Computed values

alpha-As₂Te₃ / LDA / calculated widest gap near the Fermi level: 0.455 eV / calculated gap between filled and empty levels: 0.455 eV [expt.: band gap 1.0 eV (monoclinic, 0 K)]
Sr2OTe in P4/nmm, neutral O interstitial, 32-atom cell / DD-r2SCANH / calculated widest gap near the Fermi level: 3.235 eV / calculated gap between filled and empty levels: 3.235 eV
In₂Al₆SnSb₇ in Imm2, large pair separation / PBEsol (remark: doubtful: the cells may differ in a second way, such as a distortion that only some of them made, so their differences needn't come from the stated change) / calculated widest gap near the Fermi level: 0.455 eV
CaFeTaO₅ in C2/c / HSE06 / calculated widest gap near the Fermi level: 4.103 eV / calculated gap between filled and empty levels: 4.103 eV / largest spin moment on one atom: 4.103 μB
RbCaH₆N₃ in C2/c / HISS / calculated widest gap near the Fermi level: 4.292 eV / calculated gap between filled and empty levels: 4.292 eV
Ga4Al2N5P in R3 / HSE06 / calculated widest gap near the Fermi level: 3.035 eV / calculated gap between filled and empty levels: 3.035 eV
CaNi₄O₈ in R3̄m, O-site P (site 2 of 2), x_P = 3.12% / N12-SX (remark: doubtful) / calculated widest gap near the Fermi level: 1.192 eV / calculated gap between filled and empty levels: 1.192 eV
Mg2HfSnO6 in R3, Zr substituting for Hf, 1 in 4 / WC / calculated widest gap near the Fermi level: 3.870 eV / calculated gap between filled and empty levels: 3.870 eV
GaBNP in Pmc2₁, B-site Al, 1 out of 8 / PBE0-1/3+SOC / calculated widest gap near the Fermi level: 2.700 eV / calculated gap between filled and empty levels: 2.700 eV
wurtzite-derived Mg₂PN₃, P-site Co, x_Co = 12.5% / HSE06 / calculated widest gap near the Fermi level: 2.423 eV / calculated gap between filled and empty levels: 2.423 eV [expt.: undoped Mg2PN3 (Cmc21): band gap 5.0 eV (powder, diffuse reflectance)]
B4N3P in Amm2, Se substituting for P, 1 in 8 / GFN1-xTB (tight binding) (remark: doubtful) / calculated widest gap near the Fermi level: 1.693 eV
Cd₅HgS₂Se₄ in P3 / HSE06 / calculated widest gap near the Fermi level: 1.356 eV / calculated gap between filled and empty levels: 1.356 eV